Computed values

compound, symmetry, case, method, remark, result, lab value
ZrNbV4, F-43m, +1% uniaxial strain along [111], HSE06 hybrid DFT, -, electronic density of states near the Fermi level (within about 0.2 eV) 1.409 states/eV per atom; strain-induced change in total energy -0.579 meV/atom; longitudinal stress in uniaxial tension (+) or compression (−) -0.970 GPa, -
hexagonal Y₃Al₄Ge₂, P6̄2m, -, DFT-LDA, -, ΔEf -0.67 eV per atom, -
PtHgS2, P3m1, -, vdW-DF-cx, doubtful: it relaxed to a cell whose proportions differ from the given one's by over 8%, average volume per atom 20.4 Å^3/atom, -
monoclinic ScVO₄ (scandium orthovanadate), P2/c, under an applied pressure of 6 GPa, PET-OMAD-S (machine-learned potential), -, average volume per atom 9.7 Å^3/atom, "ScVO4 (I41/amd) at ambient pressure: volume = 11.79 Å³/atom (296 K, diffraction)"